DFT results

At the LDA level, Al2SeS [P3m1] (remark: doubtful: it includes the strain energy of another functional's geometry) shows an enthalpy of formation of -0.8 eV per atom. At the r2SCAN+rVV10 level, AuCu<sub>2</sub>Co [F-43m] shows a D(E) averaged from about 0.2 eV below to about 0.2 eV above E<sub>F</sub> of 0.379 states/eV per atom, a Fermi-surface average of v<sub>F</sub> of 8.792 10⁵ m/s, a spin polarisation in the vicinity of the Fermi level of -26.20 % and a largest on-site spin moment of 2.018 μ_B. According to r2SCAN, geversite (platinum diantimonide) has an a of 6.501 Å, a D<sub>calc</sub> of 10.60 g/cc, a mean distance to the closest neighbouring atom of 2.696 Å, a minimum distance from Pt to its nearest neighbors of 2.696 Å and a largest Pt–ligand distance in the first coordination shell of 2.696 Å. In the lab, it shows a = 6.44 Å and a density of 10.964 g/cm³ (300 K). At the SevenNet-0 (machine-learned potential) level, an atomically thin sheet of ordered InSe<sub>0.5</sub>S<sub>0.5</sub> (both in-plane lattice constants changed by +1%) (remark: without LO-TO splitting) shows a maximum zone-center phonon frequency (no LO-TO splitting) of 263 cm^-1. According to PBE+D3(BJ), hafnium disulphide [P-3m1] (constrained to the NbS<sub>2</sub> lattice) has a lowest Γ-point phonon frequency excluding acoustic modes (imaginary reported as negative) of 155.9 cm^-1. At the PW91 level, TiNbCN [R3m] (remark: doubtful: it includes the strain energy of another functional's geometry) shows an enthalpy of formation of -1.1 eV per atom. At the PBE level, ZrPt<sub>7</sub>Si<sub>5</sub>Ge<sub>3</sub> [Pm] shows an enthalpy of formation of -0.5 eV per atom. At the PBEsol level, Co<sub>2</sub>PdFe [P2<sub>1</sub>/m] (-1.5% equibiaxial strain in (001)) shows a largest Fe–ligand distance in the first coordination shell of 2.614 Å and a strain along the (001) plane normal of 2.361 %.